formula; space group; case; functional; atomic volume [Å^3/atom]; measured
Y2CoSnO6; #14; -; r2SCAN+U+rVV10; 11.9; -
ZnAlGeN3; #4; -; r2SCAN; 11.0; -
CdF2 (cadmium fluoride); #136; -; r2SCAN; 15.3; CdF2 (Fm-3m): volume = 13.03 Å³/atom (diffraction)
LaNb3Ga2B6; #12; ISPIN = 1; r2SCAN; 13.4; -
BaCaSn2Sb4; #11; -; r2SCAN; 33.9; -
MnRhZrO5; #2; -; r2SCAN+U; 10.9; -
CoAg6Sn; #129; -; r2SCAN; 17.5; -
Ba2NiGe2P5; P-1; -; r2SCAN; 23.4; -
Cu3ZrO4; #2; -; r2SCAN; 11.0; -
Ba5LaRu2Nb8O30; P4/m; -; r2SCAN; 13.7; -
Mn2Ir5AlB2; #127; -; r2SCAN; 12.7; -
Sr2MgO2(SO4); #51; -; r2SCAN; 13.0; -
HfSi6; #51; -; r2SCAN; 17.6; -
Cu2HfO5; #4; -; r2SCAN+U; 10.7; -
Lu2MgWO4N2; #4; -; r2SCANh; 11.4; -
In2WN2; Pmm2; -; r2SCAN; 15.4; -
CoPt2IrTe6; #160; -; PBEsol; 22.6; -
LuVBi2; #107; -; r2SCAN+rVV10; 26.1; -
Rh2SbTe6; #163; ISPIN = 1; r2SCAN+rVV10; 26.2; -
Hf2C; #227; -; r2SCAN; 16.4; -
BaU2O6; #225; -; r2SCAN+U; 17.6; -
Zn3BN3; #155; -; r2SCAN; 11.6; -
NaFeS2; I4/mcm; -; r2SCAN; 19.5; NaFeS2 (I222): volume = 22.84 Å³/atom (diffraction)
Sc2SnTe5; #139; -; r2SCAN+rVV10; 29.2; -